Calculated properties

According to PBEsol, the (11$\bar{2}$0) CaAgAs surface in P6$_{3}$/mmc (film 6.6 angstroms in thickness) has a calculated E$_{g}$ of 0.00 eV.
At the HSE06@PBE level, an atomically thin sheet of WMo$_{3}$SSe$_{7}$ in Cm (layer number N = 1) shows a calculated E$_{g}$ of 2.05 eV.
At the r2SCAN level, the (111) fluorite-type cobalt disilicide surface (film 9.2 angstroms in thickness) shows a calculated E$_{g}$ of 0.00 eV.
At the PBEsol level, the (11$\bar{2}$0) ordered CaCl$_{1.5}$Br$_{0.5}$ surface in P$\bar{6}$m2 (film 4.7 angstroms in thickness) shows a calculated E$_{g}$ of 4.73 eV.
According to LDA, Si3C5 in P-43m has a calculated E$_{g}$ of 1.32 eV.
According to PBE, the (110) Ti$_{2}$Cd surface in I4/mmm (film 8.1 angstroms in thickness) has a calculated E$_{g}$ of 0.00 eV.
In experiments on bulk NbC (Fm-3m), the band gap is 0 eV (a metal, no gap). According to LDA, a (110)-oriented surface of NbC (niobium carbide) in F$\bar{4}$3m (film 8.6 angstroms in thickness) has a calculated E$_{g}$ of 0.00 eV.
At the HSE06@PBE level, the (110) Ba$_{2}$AgSb surface in Fm$\bar{3}$m (film 14.8 angstroms in thickness) shows a calculated E$_{g}$ of 0.59 eV.